β-FeSi<sub>2</sub>
functional: RPBE
magnetic moment: 0.00 μ_B/atom

lacunar spinel GaNb<sub>4</sub>S<sub>8</sub>
functional: r2SCAN+rVV10
magnetic moment: 0.00 μ_B/atom

Tl4PbTe3 [I4/mcm]
functional: DFT-PBEsol
formation energy: -0.29 eV/atom

Ni<sub>2</sub>TiSn [Fm-3m, #225]
functional: rVV10
length of lattice vector a: 6.152 Å
observed: a = 6.089 Å (AlCu2Mn type, powder)

rhombohedral Bi<sub>2</sub>Se<sub>3</sub> [R-3m, #166]
functional: DFT (LDA)
volume: 27.2 Å³ per atom
observed: volume 28.38 Å³/atom (diffraction)

RbSb [P212121]
functional: PBE0
volume: 43.7 Å³ per atom
observed: volume 42.17 Å³/atom (diffraction)

Mg<sub>2</sub>Pb [Fm-3m, #225]
functional: r2SCAN+D3
v<sub>L</sub>: 4.07 km/s
S-wave velocity V<sub>S</sub>: 2.51 km/s
T<sub>Debye</sub>: 278 K
observed: Debye temperature 275 K (from elastic constants, from measured elastic constants)

Th3P4-type La<sub>3</sub>S<sub>4</sub>
functional: revPBE
magnetic moment: 0.00 μ_B/atom

orthorhombic PdSe<sub>2</sub> [Pbca, #61]
functional: DFT (LDA)
remark: the same as without the splitting, since it is a metal in LDA
maximum Gamma-point phonon wavenumber with the LO-TO correction: 195 cm^-1

β-FeSe [P4/nmm]
functional: revTPSS
remark: in its own antiferromagnetic order
magnetic moment: 0.00 μ_B/atom

inverse spinel MgFe<sub>2</sub>O<sub>4</sub> [Imma, #74]
functional: PBEsol, harmonic, on the crystal relaxed again in that
remark: without LO-TO splitting
highest optical phonon frequency at Γ: 626 cm^-1

Ba<sub>3</sub>Gd<sub>2</sub>P<sub>4</sub>S<sub>16</sub> [Pbcn, #60]
functional: PBE0
volume: 25.9 Å³ per atom
observed: volume 24.87 Å³/atom (293 K, diffraction)

La5Ge3 [P63/mcm]
functional: r2SCANh
magnetic moment: 0.20 μ_B/atom

Ba<sub>4</sub>Ga<sub>4</sub>SnSe<sub>12</sub> [P-42<sub>1</sub>c, #114]
functional: DFT-PBE
length of lattice vector a: 13.932 Å
lattice parameter c: 6.551 Å
observed: a = 13.607, c = 6.51 Å (tetragonal)

szomolnokite (FeSO<sub>4</sub>·H<sub>2</sub>O)
functional: DFT-HSE06
calculated band gap: 4.35 eV

NaMgF<sub>3</sub> [Pnma, #62]
functional: LAK
volume: 10.9 Å³ per atom
observed: volume 11.23 Å³/atom (225 K, diffraction)

A15 Cr3Ga [Pm-3n]
functional: PET-OMATPES (a learned potential that was trained on r2SCAN), at its own relaxed structure and not DFT's
formation energy: -0.05 eV/atom
observed: formation enthalpy -47.1 kJ/mol (give or take 0.019, by high-temperature direct synthesis calorimetry)

zinc-blende CuCl [F-43m], on the r2SCAN structure
functional: CAM-B3LYP
calculated E<sub>g</sub> (direct): 5.48 eV
observed: band gap 3.4 eV (zincblende)

KSb<sub>5</sub>S<sub>8</sub> [Pc, #7]
functional: r2SCANh
volume: 27.3 Å³ per atom

RTA (RbTiO(AsO<sub>4</sub>))
functional: DFT-PBE
length of lattice vector a: 13.456 Å
unit-cell parameter b: 6.777 Å
lattice parameter c: 10.899 Å
observed: a = 13.26, b = 6.677, c = 10.766 Å (295 K, diffraction, on the paper's own axes)

phenakite-type Li<sub>2</sub>MoO<sub>4</sub>
functional: DFT-r2SCAN
formation energy: -2.32 eV/atom
observed: formation enthalpy -363.36 kcal/mol (298 K)

β-Mg<sub>2</sub>Si
functional: revPBE+D3
volume: 20.2 Å³ per atom
observed: volume 21.22 Å³/atom (diffraction)

3R-LaCuO<sub>2</sub>
functional: SCAN
remark: without LO-TO splitting
highest optical phonon frequency at Γ: 658 cm^-1
observed: highest zone-centre phonon 652 cm⁻¹ (3-layer polytype, powder, Raman)

ferruccite (NaBF4) [Cmcm]
functional: DFT-PBE
calculated band gap: 7.76 eV